DFT results

- Ta3NbTi2C6 (Pm), +0.75% biaxial strain in the (001) plane: DFT-PBE cell volume per atom 11.0 Å3/atom
- dhcp Al, under 3 GPa pressure: rSCAN cell volume per atom 15.6 Å3/atom; vs observed: Al (Fm-3m) at ambient pressure: volume 16.41 Å³/atom (diffraction)